DFT (PBEsol) predicts that NaRbNbSe2 (P3m1) has a mean density of states in a window of roughly ±0.2 eV centred on EF of 0.528 states/eV per atom. PW91 predicts that niobium arsenide (I41md) (+1% biaxial strain parallel to (110)) has a strain energy of 3.723 meV atom⁻¹ and an average in-plane stress (σxx + σyy)/2 (tensile > 0) of 3.532 GPa. When unstrained NiCr2O4 (Fddd) is measured, the ordered moment is 1.83 μB (for Ni, 2 K, neutron powder diffraction). DFT (r2SCAN) predicts that spinel nickel chromite (Fd-3m) (biaxially strained by +4.5% in the (001) plane, cell otherwise fixed) has a mean density of states in a window of roughly ±0.4 eV centred on EF of 0.370 states/eV per atom, a DOS spin polarization near EF of 100 %, a highest spin moment of any atom of 2.887 μ_B, a strain energy of 37.87 meV atom⁻¹ and an average in-plane stress (σxx + σyy)/2 (tensile > 0) of 15.54 GPa. MACE-MPA-0+D3(BJ) (machine-learned potential) gives Sc2TaNbO8 (I-4) (remark: without LO-TO splitting) a highest optical phonon frequency at Γ of 777 cm⁻¹. PET-OMat-S (machine-learned potential) gives indium oxyfluoride (Fddd) (+2.25% shear deformation between [100] and [010]) (remark: without LO-TO splitting) a highest optical phonon frequency at Γ of 579 cm⁻¹. Stillinger-Weber (force field) gives Cd5HgS5Se (P31m) a cell volume per atom of 25 Å^3/atom. HSEsol gives Ba3SrTa2O9 (P-3m1) a computed electronic band gap of 5.0 eV. PET-OMat-S (machine-learned potential) predicts that Sn4S5Se3 (Cm) (uniaxial strain ∥ [010]: -1.2%) has a cell volume per atom of 25 Å^3/atom. PBE+U predicts that Eu2YMn (Pnma) has a magnetic moment of 3.0 μB per atom. DFT (PBEsol) predicts that PbZrO3 (P4mm) has a nearest-neighbor distance averaged over all atoms of 2.125 Å, a lattice parameter a of 4.105 Å, a unit-cell edge length c of 4.251 Å and a mean Zr-site bond distance (CN = 5) of 2.057 Å. DFT (r2SCAN) predicts that GeZrO4 (Cmmm) has a hole effective mass mh* harmonically averaged over directions of 1.704 m₀, a polycrystalline shear modulus in the Voigt-Reuss-Hill approximation of 113.0 GPa, a Hill-averaged Young's modulus of 290.9 GPa, a VRH Poisson's ratio of 0.287 and a longitudinal sound velocity vl (polycrystalline) of 8.179 km/s. DFT (PBEsol) gives Fe2Ni2N (Cmmm) a formation enthalpy of 0.0 eV atom⁻¹. DFT-LDA predicts that InGaS2 (R3m) (remark: doubtful: it includes the strain energy of another functional's geometry) has a formation enthalpy of -0.6 eV atom⁻¹. DFT (r2SCAN) predicts that zinc-blende SiGe has a cell volume per atom of 21 Å^3/atom. SevenNet-0 (machine-learned potential) gives Ti4W2CN (P-3m1) a lowest optical-branch frequency at the BZ center (negative for an imaginary mode) of 40.75 cm⁻¹. PET-OMat-S (machine-learned potential) gives MoCo3GeSi3 (R3) a polycrystalline shear modulus in the Voigt-Reuss-Hill approximation of 79.52 GPa, a Hill-averaged Young's modulus of 206.6 GPa, a C11 of 274.8 GPa, a C12 of 109.6 GPa, a C13 of 124.4 GPa and a C33 of 275.7 GPa. DFT (PBEsol) gives Mn2CuAl (Pmmm) a magnetic moment of 1.4 μB per atom. DFT (PBE) gives CsNaNiF6 (F-43m) a formation enthalpy of -2.1 eV atom⁻¹. Experiment gives unstrained WMoSe4 (alloy, P63/mmc) a smallest direct gap of 1.56 eV (optical absorption at room temperature). DFT-LDA gives WMoSe4 (Pmma) (+0.5% biaxial strain parallel to (001)) a computed minimum direct band gap of 1.046 eV. MACE-MPA-0 (machine-learned potential) gives ZrHfO4 (P21/m) a cell volume per atom of 12 Å^3/atom. DFT (PBE) gives bismuth oxytelluride (I4/mmm) a mean density of states in a window of roughly ±0.2 eV centred on EF of 0.050 states/eV per atom. DFT (PBE) predicts that a sheet of SnGePCl (both in-plane lattice constants changed by +2.25%) has an ionization potential (IP) of 5.6 eV. MACE-MPA-0+D3(BJ) (machine-learned potential) gives CdZn3O4 (P-43m) a polycrystalline shear modulus in the Voigt-Reuss-Hill approximation of 30.90 GPa, a Hill-averaged Young's modulus of 85.52 GPa, a C11 of 143.1 GPa, a C12 of 112.4 GPa and a C44 of 49.22 GPa. DFT (PBE) gives In2Ag3Sn2 (C2/m) a formation enthalpy of 0.0 eV atom⁻¹.